DFT results

YLiAu4 in R3m, No. 160 / r²SCAN-L (remark: doubtful: it includes the strain energy of another functional's geometry) / energy of formation -0.6 eV per atom
Sr4S3O in C2/m, No. 12 / r²SCAN+rVV10 / energy of formation -2.5 eV per atom
Na2O in Fm-3m, No. 225 / PBEsol / volume 14 Å³ per atom [observed: volume = 14.25 Å³/atom (diffraction)]
SrPbCu2O2S2 in P3m1, No. 156 / LDA / density of states within about 0.2 eV of the Fermi level 0.766 states/eV per atom
LuSbS in I4/mmm, No. 139 / PBEsol / volume 22 Å³ per atom
CuBiZrS4 in Imma, No. 74 / HSE06 / mean electron mass 0.41 electron masses
ordered ZnSn0.5Si0.5O3 in R3, No. 146 / HLE16 (remark: doubtful) / hole mass (harmonic mean over directions) 3.029 m_e
PbSn4SeTe4 in I4mm, +2% biaxial strain in the (100) plane / r2SCAN / volume 33 Å³ per atom